DFT results

DFT-LDA predicts that the tin lead silicide Sn₆PbSi₃ (space group R3m) has a volume of 30.2 Å³ per atom.

r2SCAN-L gives barium oxide (space group F4̄3m) a volume of 25.9 Å³ per atom.

MACE-MPA-0 (machine-learned potential) predicts that AsCs₂PZn₂ (space group C2/m) has a volume of 30.8 Å³ per atom.

DFT (PBEsol) gives the rubidium gallium hydride RbGaH₄ (space group F4̄3m) (+1% biaxial strain in the (111) plane) a volume of 17.2 Å³ per atom.

PET-OMAD-S (machine-learned potential) predicts that Li2O (space group P42/mnm) (+1% biaxial strain in the (001) plane) has a volume of 9.5 Å³ per atom. Experimentally, unstrained Li2O (Fm-3m) has a volume of 8.26 Å³/atom (diffraction).

HSE06+D3(BJ) predicts that H₂S₃SeY₂ (space group Pm) (-1.5% uniaxial strain along [010]) has a volume of 20.7 Å³ per atom.

r2SCAN+D3(BJ)-ATM predicts that GeN₈Sn₃Zn₄ (space group P1) (at 10 GPa) has a volume of 12.1 Å³ per atom.

DFT-LDA gives CdGe₂O₄Zn (space group Pm) (remark: doubtful: it relaxed to a cell whose proportions differ from the given one's by over 8%) a volume of 13.4 Å³ per atom.

HSE06 hybrid DFT predicts that the strontium silver lead chloride SrAg₂PbCl₆ (space group R3̄) (-0.75% uniaxial strain along [1-100]) has a volume of 30.0 Å³ per atom.

DFT-LDA predicts that Sn3InO (space group Pm-3m) (-2% biaxial strain in the (001) plane) has a volume of 21.4 Å³ per atom.

r2SCAN meta-GGA predicts that Ga2Al3P2Sb3 (space group R3m) (at 6 GPa) has a volume of 23.5 Å³ per atom.

PET-OMat-S (machine-learned potential) gives the calcium palladium fluoride CaPdF₆ (space group Fm3̄m) a volume of 18.4 Å³ per atom. Experimentally, CaPdF6 (R-3) has a volume of 14.18 Å³/atom (diffraction).